ordered Ga$_{0.25}$Al$_{0.75}$N in Pm | r2SCAN (remark: without LO-TO splitting) | highest-frequency Γ mode without LO–TO splitting: 748 cm⁻¹
Hf$_2$SiSe$_2$ in R$\bar{3}$m | r²SCAN+rVV10 | magnetic moment per atom: 0.0 μ_B/atom
tetragonal NiZn(1 1 0) slab, spin-unpolarized | r2SCAN | specific surface energy: 1.9 J m⁻²
Zr$_5$Pb$_3$Si in P6$_3$/mcm | r2SCAN | magnetic moment per atom: 0.0 μ_B/atom
Ag$_6$VF$_{12}$ in R$\bar{3}$ | r²SCAN, with independent particles | extinction coefficient κ of the film at a wavelength of 248 nm: 0.47 | optical constant n of the film at a wavelength of 248 nm: 1.67
Ti7TaC8 in Fm-3m | r2SCAN | crystal density: 6.19 g cm⁻³ | energy relative to the most stable decomposition products: -2 meV atom⁻¹ | cohesive energy: 7.33 eV per atom | density of states at the Fermi level: 0.17 per eV per atom
Y$_2$Rh$_3$Ga$_5$ in Ibam | r2SCAN | magnetic moment per atom: 0.0 μ_B/atom
Co1 O3 Tm1 in Pnma | r²SCAN+U | atomic volume: 10 Å^3/atom; vs experiment: volume 10.13 Å³/atom (diffraction)
ScZr$_4$N$_4$ in C2/m | r²SCAN with the coupling to phonons | Sommerfeld constant γ from r2SCAN: 14.72 mJ/(mol K²)
Zn2Si2AsP3 in C2 | G0W0 from r²SCAN, with spin-orbit coupling where it matters, at 300 K | G0W0 electron density-of-states effective mass: 0.61 m_0
brownmillerite C2A | r2SCAN | magnetic moment per atom: 0.0 μ_B/atom
Cu4MnSe4 in I-42m | r2SCAN | G: 26 GPa | elastic modulus: 69 GPa
NbO(AsO$_4$) in P4/nmm | r2SCAN | atomic volume: 13 Å^3/atom
FeSi-type ruthenium monosilicide in P2$_1$3, temperature: 300 | Boltzmann equation in PET-MAD, on a structure that the potential relaxed and DFT didn't | direction-averaged lattice thermal conductivity at 300 K from the phonon BTE with a machine-learning interatomic potential: 8.34 W/m-K | lattice thermal conductivity along the most conductive direction at 300 K from the Boltzmann transport equation with a machine-learned potential: 8.34 W/m-K | lattice thermal conductivity along the least conductive direction at 300 K (BTE, machine-learned potential): 8.34 W/m-K | ratio of κ$_L$ along the most conductive direction to that along the least conductive at 300 K (Boltzmann transport, ML interatomic potential): 1.00 | average lattice thermal conductivity without isotope scattering at 300 K from the Boltzmann transport equation with a machine-learned interatomic potential: 8.52 W/m-K | mean frequency-normalised phonon linewidth at 300 K from MLIP-based Boltzmann transport: 1.13 %
Ba$_3$FeRu$_2$O$_9$ in P6$_3$/mmc, double counting: following, bands: pbesol, kelvin: 600, wavelength: 633 | PBEsol+DMFT at 600 K with no U on the anions, paramagnetic | lowest plasmon energy (DMFT, best-conducting or mean polarization): 1.41 eV
LiTl$_4$F$_5$ in P$\bar{1}$, element: F | BSE on r²SCAN | BSE core-exciton binding energy of the first F K-edge peak: 0.5 eV | fluorine K-edge XANES linear dichroic signal: 1.43 Mb